[DFT-HSE06] Ge8Ru2AsP7 (space group P1), far pair (remark: doubtful: the reference from which the result counts may be unsound): defect pairing energy (negative when pairing is favourable) = 0.005 eV
[DFT-r2SCAN] SrRu2O6 (space group P-31m): lattice constant a = 5.257 angstrom, c-axis lattice parameter = 5.116 angstrom; vs observed: a = 5.206, c = 5.235 Å (295 K, powder diffraction)
[MACE-MPA-0 (machine-learned potential)] Pt10NiPd (space group Cm): shear modulus (VRH average) = 39.19 GPa, polycrystalline Young's modulus (Hill) = 110.9 GPa, frequency of the highest optical mode at Γ in the computed cell = 181.8 cm-1, Poisson's ratio from the Hill-averaged bulk and shear moduli = 0.415, longitudinal acoustic velocity (polycrystalline average) = 3.780 km s⁻¹, transverse elastic wave velocity in the polycrystal = 1.438 km s⁻¹
[DFT-PBEsol] Y2RhPd (space group Fm-3m): DOS near EF (about ±0.2 eV) = 0.496 states/eV per atom, avg. Fermi velocity vF = 6.812 10⁵ m/s
[PET-MAD-S 1.6 (machine-learned potential)] LaRh2Si2 (space group I4/mmm): average volume per atom = 17.7 Å^3/atom
[DFT-r2SCAN] Ag8Sb (space group I4/mmm), (100) surface, 4.3 Å film: E_vac − EF = 4.03 eV
[DFT-PBEsol] C14 Mg2Lu (remark: without LO-TO splitting): highest Γ-point phonon frequency = 348 cm-1
[SevenNet-0 (machine-learned potential)] tetragonal Sr2CoMoO6: average volume per atom = 12.8 Å^3/atom
[DFT-HSE06] Ti7Mn2 (space group C2/m) (remark: doubtful: it includes the strain energy of another functional's geometry): formation energy = 0.18 eV per atom
[DFT-HSE06] Sn2Ge2Se3Te (space group Pm), I(Se) (site 4 of 6), 1/12 substitution: computed largest gap near EF = 0.885 eV, computed electronic gap between occupied and empty levels = 0.000 eV
[SevenNet-l3i5+D3(BJ) (machine-learned potential)] SnP2O6F2 (space group P-3), sheet, 2 layers: energy of cleavage = 0.23 J m⁻²
[DFT-HSE06] chalcostibite copper antimony disulfide, Mn(Sb), 1/8 substitution: computed largest gap near EF = 1.244 eV, computed electronic gap between occupied and empty levels = 0.000 eV, total spin moment ms of the cell = 4 μ_B, maximum spin magnetic moment on a single atom = 4.407 μ_B; vs observed: undoped CuSbS2 (Pnma): band gap = 1.4 eV (powder, diffuse reflectance)